KHI2 (100) surface (space group I4/mcm), d_slab = 7.9 Å by HSE12s → computed lowest direct bandgap 5.040 eV
Cs2LaAgI6 (10-10) surface (space group P-3m1), d_slab = 7.2 Å by HSE06 → computed lowest direct bandgap 3.816 eV
Ca2AuBi (110) surface (space group Fm-3m), d_slab = 10.6 Å by HSE12 → computed lowest direct bandgap 0.620 eV
Nb2Mo3Se10 (space group Cm), nanosheet, 1 layer thick by r2SCAN+D3(BJ) → computed lowest direct bandgap 0.276 eV
LuBiO4 (space group P2/c) by HLE16 → computed lowest direct bandgap 0.760 eV
BeCN2 (110) surface (space group I-42d), d_slab = 13.6 Å by LDA → computed lowest direct bandgap 4.223 eV
LaZrSbO6 (space group P312) by r2SCAN → computed lowest direct bandgap 3.978 eV
KICl2 (11-20) surface (space group P63/mmc), d_slab = 5.0 Å by LDA → computed lowest direct bandgap 2.121 eV
Cs2HfCl4Br2 (100) surface (space group C2/m), d_slab = 12.7 Å by HSE06 → computed lowest direct bandgap 5.113 eV
LaYAsSb (11-20) surface (space group R3m), d_slab = 6.5 Å by HSE06 → computed lowest direct bandgap 0.325 eV
BeZn3S2Se2 (space group R3m), (11-20) surface, 7.6 Å film by HSE03 → computed lowest direct bandgap 3.350 eV
RbKNaSb (110) surface (space group F-43m), d_slab = 8.6 Å by PBEsol → computed lowest direct bandgap 0.277 eV
CsLiCdO2 (010) surface (space group P-1), d_slab = 22.5 Å by r2SCAN+D4 → computed lowest direct bandgap 1.844 eV
RbCaCO3F (11-20) surface (space group P-6m2), d_slab = 7.7 Å by HSE12 → computed lowest direct bandgap 5.706 eV
PtSnSe (space group Pca21) by HSE06 → computed lowest direct bandgap 0.840 eV, hole effective mass m_h* harmonically averaged over directions 0.367 m_e
Li2O (space group P42/mnm) by sX-LDA → computed lowest direct bandgap 4.885 eV
KPbP (11-20) surface (space group P63mc), d_slab = 4.1 Å by r2SCAN → computed lowest direct bandgap 1.139 eV
Mg2SSe (010) surface (space group Pmmn), d_slab = 16.0 Å by optB86b-vdW → computed lowest direct bandgap 2.324 eV
LuH2Br (space group R-3m), sheet, 1 layer by HSE06+D3 → computed lowest direct bandgap 2.808 eV
YInSe2 (11-20) surface (space group R3m), d_slab = 6.1 Å by HISS → computed lowest direct bandgap 2.184 eV
SnGeSe4 (space group C2/c), nanosheet, 2L by rVV10 (remark: doubtful: the gap is so narrow that the bands may be crossed or inverted) → computed lowest direct bandgap 0.203 eV
Sc3InN4 (space group Pmmn) by HSE06 → computed lowest direct bandgap 1.687 eV
CsHSe (space group R3m) by sX-LDA → computed lowest direct bandgap 3.134 eV, hole effective mass m_h* harmonically averaged over directions 0.873 m_e
wolframite-type GaTaO4 (space group P2/c) by HISS+SOC → computed lowest direct bandgap 6.263 eV
RaFAt (100) surface (space group P4/nmm), d_slab = 9.6 Å by HSE06 → computed lowest direct bandgap 3.589 eV
RaSrCdSb2 (space group Cmc21) by HSE06 → computed lowest direct bandgap 1.006 eV
Na3BrI2 (110) surface (space group I4/mmm), d_slab = 15.7 Å by r2SCAN → computed lowest direct bandgap 4.609 eV
SnGe5 (100) surface (space group Cmc21), H-passivated thin film, t = 12.3 Å by TM → computed lowest direct bandgap 0.943 eV
Pb4CdS3Se2 (space group I4mm), (100) surface, 4.2 Å film by TPSS → computed lowest direct bandgap 1.943 eV
CuBiSeTe (space group R-3m) by HSE06+D3 → computed lowest direct bandgap 0.965 eV
orthorhombic V2O5 (space group Pmmn) by HSE06 (remark: doubtful: it relaxed to a cell whose proportions differ from the given one's by over 8%) → computed lowest direct bandgap 4.067 eV; vs measured: smallest direct gap 2.3 eV (powder, diffuse reflectance)
AgHS (110) surface (space group Ama2), d_slab = 6.5 Å by HSE12s → computed lowest direct bandgap 3.433 eV